Computed values

When a (001)-oriented surface of bismuth trioxide (Bi₂O₃) (No. 114) (film 5.5 angstroms in thickness) is calculated with optB88-vdW, the calculated band-gap energy is 2.44 eV. Experiment gives bulk Bi2O3 (β, P-421c) a band gap of 2.58 eV (indirect).
We ran HSEsol on ZrTiO4 (I-4m2) and found that its calculated band-gap energy is 3.71 eV. When ZrTiO4 (alloy, Pbcn) is measured, the band gap is 3.65 eV (diffuse reflectance at room temperature).
When a 2D sheet of Ge1 O3 Ti1 (No. 148) (1 layer thick) is calculated with rVV10, the calculated band-gap energy is 2.03 eV.
We ran PBE+D2 on Ge3 N8 Si2 Sn1 (No. 6) and found that its calculated band-gap energy is 2.05 eV.
We ran GGA-PBEsol on the (001) surface of diamond cubic Si (Fd-3m) (9.5 Å film, hydrogen-capped) and found that its calculated band-gap energy is 1.18 eV. When bulk Si (diamond structure, Fd-3m) is measured, the band gap is 1.12 eV.
We ran PBE0@PBE on SnSi7 (Cm) and found that its calculated band-gap energy is 1.45 eV.
We ran GGA-PBE on Ba1 S12 Sr7 Zn4 (No. 6) and found that its calculated band-gap energy is 2.36 eV.
We ran HSE on Ga1 In1 O3 (No. 161) and found that its calculated band-gap energy is 3.10 eV. In experiments on Ga1 In1 O3 (β-Ga2O3 type, C2/m), the band gap is 3.3 eV (approximate).
We ran PBE0@PBE on a 2D sheet of rhombohedral bismuth iodide (No. 148) (3 layers thick) and found that its calculated band-gap energy is 3.76 eV. In the lab, BiI3 (6-layer polytype, R-3) shows a band gap of 2.8 eV (film, 1 layer, scanning tunnelling spectroscopy).
We ran GGA-PBEsol on a (110) thin film of Bi1 Na1 (approximately 14 Å thick, {100} in cubic notation, with cadmium replacing the outermost sodium) and found that its calculated band-gap energy is 0.00 eV.
We ran HSE06@PBE on a (112̄0)-oriented surface of Al1 Ga1 O3 (No. 161) (film 9.9 angstroms in thickness) and found that its calculated band-gap energy is 3.79 eV. Experimentally, Al1 Ga1 O3 (alloy, R-3c) has a band gap of 6.45 eV (film, XPS energy-loss onset).
When the (001) surface of Nb (Im-3m) (16.5 Å film) is calculated with optB86b-vdW, the calculated band-gap energy is 0.00 eV. Experimentally, bulk Nb (Im-3m) has a band gap of 0 eV (a metal, no gap).